Computed values

At the MACE-MPA-0 (machine-learned potential) level, TiIr [Pmma, no. 51] shows a volume of 15.0 Å³ per atom. In experiments on TiIr (P4/mmm), the volume is 15.21 Å³/atom (diffraction).

According to PBEsol, PdPtB [P2/m, no. 10] (+0.75% isotropic strain within the (001) plane) has a density of states within about 0.2 eV of the Fermi level of 0.278 states/eV per atom, an energy relative to the unstrained cell of 0.836 meV/atom and a mean in-plane stress, positive in tension of 1.255 GPa.

At the DD-RSH-CAM level, monoclinic AlNbO4 (+4.5% shear, axes [100] and [010]) shows a calculated smallest direct gap of 7.064 eV.

According to r²SCAN+D3(BJ), VNi2Te6 [C2/m] has a formation energy of -0.27 eV per atom.